r2SCAN+D3(BJ) run on La2IrNi (space group R3m) finished: volume = 27.2 A^3/atom
r²SCAN run on Zn-Pt-Ga compound ZnPt₂Ga (space group I4/mmm) finished: volume = 14.4 A^3/atom
HSE06 run on Ta-Nb-Ru compound TaNb₅Ru₂ (space group I4/mmm) finished: volume = 16.7 A^3/atom
r²SCAN run on zinc-blende ZnS, (110) in-plane biaxial strain of +1% finished: volume = 19.8 A^3/atom; vs observed: unstrained ZnS (F-43m): volume = 19.84 Å³/atom (diffraction)
HISS run on Mg₂Sc₂N₂SO (space group I4/mmm) finished: volume = 12.2 A^3/atom
SCAN+rVV10 run on CsRbAsBr₅ (space group Imm2) finished: volume = 36.9 A^3/atom
SCAN+rVV10 run on cesium potassium gold chloride CsK₃AuCl₃ (space group Pm-3m), (111) in-plane biaxial strain of -3% finished: volume = 34.3 A^3/atom
GFN1-xTB (tight binding) run on gallium phosphide GaP (space group Pa-3) finished: volume = 21.0 A^3/atom; vs observed: GaP (F-43m): volume = 20.24 Å³/atom (diffraction)